Computed values

1. fcc iron in Fm-3m: CHGNet 0.3.0 (machine-learned potential) (remark: not the ground state) mean atomic volume 10.7 Å³/atom; vs experiment: volume = 11.89 Å³/atom (diffraction)
2. cinnabar-phase cadmium telluride: PBEsol compression modulus 47 GPa; vs experiment: CdTe (F-43m): bulk modulus = 42.9 GPa
3. B2PN, sheet, +1.5% biaxial strain in its plane: AM05 E<sub>vac</sub> − E<sub>CBM</sub> 3.31 eV
4. Cs<sub>2</sub>NbPAs in Immm: SevenNet-l3i5 (machine-learned potential) (remark: doubtful: it relaxed to a cell whose proportions differ from the given one's by over 8%; without LO-TO splitting) highest optical phonon frequency at Γ 266 cm-1
5. MnFe<sub>3</sub>Co<sub>4</sub> in Cm, +1.6% biaxial strain in the (001) plane: PBEsol DOS spin polarization near E<sub>F</sub> -33.23 %, largest on-site spin moment 2.667 Bohr magnetons, elastic strain energy 6.056 meV per atom, ⟨σ<sub>∥</sub>⟩ (tension positive) 5.574 GPa
6. spinel CdRh<sub>2</sub>O<sub>4</sub>, on the lattice of ZnRh2O4: HSE06 calculated smallest direct gap 2.962 eV
7. Er3Cr4Ge4 in Immm: PBE cell parameter a 4.284 Å, cell parameter along the b axis 6.855 Å, c 13.77 Å
8. BiInTa<sub>2</sub>Se<sub>8</sub> in P2, at 0.5 GPa: PBE+D3(BJ) calculated bandgap energy 0.00 eV